Calculated properties

In$_{2}$B$_{5}$AlN$_{8}$ (space group #156) | PW91 | calculated band gap 0.0 eV
zircon-type lutetium phosphate (space group #141) | DFT-PBE | volume 12 Å³/atom; vs observed: volume = 11.40 Å³/atom (diffraction)
Mg$_{5}$ZnO$_{6}$ (space group #65), at 2.5 GPa | DFT-PBEsol | mean electron mass 0.33 m_e
Sr3CuFe2O6 (space group P4/mmm), +0.8% biaxial strain in the (001) plane | PET-OMat-S (machine-learned potential) | volume 14 Å³/atom
MnNiP$_{2}$S$_{6}$ (space group #5), (001) biaxial strain, ε$_{∥}$ = +2.4%, ε$_{⊥}$ = 0 | vdW-DF-C09 | largest spin moment on one atom 4.290 μB
Al$_{2}$AsSb (space group #160) | HSE06@PBE | calculated smallest direct gap 1.192 eV
YSc$_{4}$N$_{5}$ (space group #12) | DFT-r2SCAN | shortest distance from N to its first shell of neighbours 2.202 Å | longest distance from N to its first shell of neighbours 2.361 Å
Ba$_{2}$PbHfO$_{6}$ (space group #123) | r2SCAN+rVV10 (remark: doubtful: it includes the strain energy of another functional's geometry) | energy of formation -2.9 eV/atom
Bi$_{3}$SbS$_{3}$Te$_{3}$ (space group #160), uniaxial [1-100] strain of -1% | PBE+D3(BJ) | hole mass (harmonic mean over directions) 0.288 m_e | energy relative to the unstrained cell 0.538 meV/atom | uniaxial stress, positive in tension -0.581 GPa
fluorite zirconia | HSEsol | calculated band gap 5.0 eV; vs observed: band gap = 5.8 eV (cubic fluorite, indirect)
GaAl$_{4}$As$_{5}$ (space group #44), uniaxial ε_[001] = +1%, ε$_{⊥}$ = 0 | DFT (LDA) | static permittivity 12
KLiTe (space group #129), (001) biaxial strain, ε$_{∥}$ = +2%, ε$_{⊥}$ = 0 | DFT-PBE | lowest optical phonon at the zone centre (negative if imaginary) 66.91 cm⁻¹
La$_{4}$Y$_{2}$O$_{9}$ (space group #12) | DFT-r2SCAN | shortest distance from La to its first shell of neighbours 2.337 Å | longest distance from La to its first shell of neighbours 2.828 Å
SrZnTe2 (space group P3m1), at 0.5 GPa | GLLB-SC | hole mass (harmonic mean over directions) 0.640 m_e
TaSbO$_{5}$ (space group #6) | MACE-MPA-0 (machine-learned potential) (remark: doubtful) | volume 14 Å³/atom
GaCdInO4 (space group R3m) | MACE-MPA-0+D3(BJ) (machine-learned potential) | volume 13 Å³/atom